With r2SCAN0, we obtain for Co3Cl5Br [Cm] a largest on-site spin moment of 2.724 μB. Calculations on Heusler-type trimanganese silicide with r2SCAN meta-GGA yield a largest on-site spin moment of 1.702 μB. When it is measured, the ordered moment is 0.19 μB (D0_3, for Mn, 4.2 K, B/D sites). Calculations on a sheet of VNbSe4 [P2/m] (2 layers) with vdW-DF-cx yield a largest on-site spin moment of 1.067 μB. Calculations on RbFeCl3 [P63/mmc] with PBEsol+U yield a largest on-site spin moment of 3.752 μB. As measured, it has an ordered moment of 2 μB (for Fe, 1.6 K, neutron powder diffraction). With PBE+D3(BJ), we obtain for a neutral I interstitial in CsCl-type CsI [Pm-3m] (32-atom cell) a largest on-site spin moment of 0.370 μB. With DFT-LDA, we obtain for a neutral tellurium vacancy (VTe) (next to 3 Y) in trigonal Ge$_{2}$Y$_{2}$Te$_{5}$ [P$\bar{3}$m1] (36 atoms/cell) a largest on-site spin moment of 0.000 μB. Calculations on a neutral niobium vacancy (VNb) (3-fold site) in rhombohedral NaLiNb$_{2}$O$_{6}$ [R3] (40 atoms/cell) with DFT (PBE) yield a largest on-site spin moment of 0.560 μB. With vdW-DF-cx, we obtain for a 2D sheet of trigonal nickel thiogallate [P$\bar{3}$m1] (1 layer thick) (remark: not the ground state; doubtful: the cell isn't fully relaxed) a largest on-site spin moment of 0.903 μB. Calculations on a (110)-oriented surface of tetragonal chromium(III) tantalate [I4$_{1}$md] (7.0 Å thick film) with DFT (PBE) yield a largest on-site spin moment of 2.999 μB. With AM05, we obtain for a (110)-oriented surface of cubic VNiSi [F$\bar{4}$3m] (5.7 Å thick film) a largest on-site spin moment of 0.489 μB. Calculations on a 2D sheet of monoclinic chromium trichloride [C2/m] (2-layer) with SCAN yield a largest on-site spin moment of 2.724 μB. Calculations on CdCoC2O6 [R-3] with r2SCAN meta-GGA yield a largest on-site spin moment of 2.712 μB and a formation energy referenced to the R$\bar{3}$c phases of CdCO$_{3}$ and CoCO$_{3}$ of -0.306 meV/atom.